Calculated properties

Crystal; Symmetry; System; Theory; Remark; Result; lab value
hcp La; P63/mmc; -; DFT (r2SCAN); -; volume 38.0 Å³/atom; La (Fm-3m): volume 37.03 Å³/atom (diffraction)
O4 Sr1 U1; #166; -; DFT (r2SCAN); -; εs 19.3; -
Hg1 Pb2 Sn1 Te4; #10; -; MS1; doubtful: it includes the strain energy of another functional's geometry; ΔEf -0.24 eV atom⁻¹; -
Ca2PdAu3In2; P3m1; +2% biaxial strain in the (0001) plane, other dimensions held; DFT (r2SCAN); doubtful; strain-induced change in total energy 10.08 meV per atom; -
Rh7Cd; Fm-3m; -; DFT (r2SCAN); -; ΔEf 0.03 eV atom⁻¹; -
Mg2 Se5 Sn1 Zn2; #107; -; DFT (r2SCAN); -; mean density of states in a window of roughly ±0.2 eV centred on EF 0.150 states/eV per atom; -
K2 Mn1 S2; #72; +1.5% uniaxial strain along [100]; PBEsol+U; -; magnetization M 1.00 μ_B/atom; -
B1 cadmium(II) telluride; -; +1.6% uniaxial strain along [001]; rMS-RPBEl; -; volume 28.3 Å³/atom; unstrained CdTe (F-43m): volume 34.01 Å³/atom (diffraction)
MnPt6Ni5; Immm; -; PET-OMat-S (machine-learned potential); -; "arithmetic mean of the Voigt and Reuss shear moduli 84.96 GPa; Young's modulus (Voigt–Reuss–Hill average) 217.1 GPa; Hill-averaged Poisson ratio 0.277; polycrystalline longitudinal elastic wave velocity vl 4.196 km s⁻¹; transverse wave speed cT in a polycrystalline solid 2.329 km s⁻¹; Debye characteristic temperature from elastic data 325.0 K"; -
TiTcPtAl; F-43m; -; mTASK; doubtful; electron effective mass 0.16 m₀; -
Al3 Cd2 Cr1 O8; #166; -; PET-OMat-S (machine-learned potential); -; volume 11.1 Å³/atom; -
PbSi4C5; Cm; -; GFN1-xTB (tight binding); -; incompressibility 183 GPa; -
Sn1 Te2 Zn1; #186; -; vdW-DF-cx; doubtful: the gap is so narrow that the bands may be inverted; electron effective mass 0.28 m₀; -
Cl1 F1 Na1; #139; -1.6% biaxial strain in the (110) plane; hybrid DFT (HSE06); doubtful: the cell may not be fully relaxed; calculated direct gap Eg,dir 3.902 eV; -
Mg1 Pb4 S2 Se3; #166; -; optB88-vdW; -; volume 27.9 Å³/atom; -
In4Te3; Pnnm; -4.5% biaxial strain in the (100) plane; DFT (r2SCAN); -; "strain-induced change in total energy 30.23 meV per atom; average in-plane normal stress (+ tensile, − compressive) -3.348 GPa"; -
B6 N1 P3 Sb2; #156; -; LAK; -; mean density of states in a window of roughly ±0.4 eV centred on EF 0.069 states/eV per atom; -
As1 Cu3 S4; #215; +3% uniaxial strain along [001]; hybrid DFT (HSE06); -; mean density of states in a window of roughly ±0.2 eV centred on EF 0.099 states/eV per atom; -
Ge3 Hf1 Si1 W1; #5; -; DFT (r2SCAN); -; ΔEf -0.13 eV atom⁻¹; -
C20H14F4O4; #2; at 2 GPa; HSE06+D3(BJ); -; calculated direct gap Eg,dir 3.485 eV; -
Al1 Co2 Sn1; #123; P4/mmm order with 33% unlike pairs; RPA@PBEsol; doubtful: it includes the strain energy of another functional's geometry; total energy with respect to the P4/mmm configuration with 67% unlike-atom pairs 0.389 meV per atom; -
ordered Hf0.5Zr0.5C; #164; -; SOGGA; -; "mean density of states in a window of roughly ±0.4 eV centred on EF 0.172 states/eV per atom; relative energy vs. P63/mmc ordering 5.559 meV per atom"; -
SiO2 (silicon(IV) oxide); #122; at 6 GPa; hybrid DFT (HSE06); -; "lattice parameter a 4.566 angstrom; unit-cell parameter c 7.269 angstrom; crystal density 2.633 g/cm³; average distance from each atom to its closest neighbor 1.607 angstrom; mean bond length between the O site and its 2 nearest neighbours 1.607 angstrom"; SiO2 (amorphous, fused quartz glass) at ambient pressure: density 2.2 g/cm³ (293 K)
Sc2Ir11AuIn2; I4/mmm; -; DFT (PBEsol); -; mean density of states in a window of roughly ±0.4 eV centred on EF 0.933 states/eV per atom; -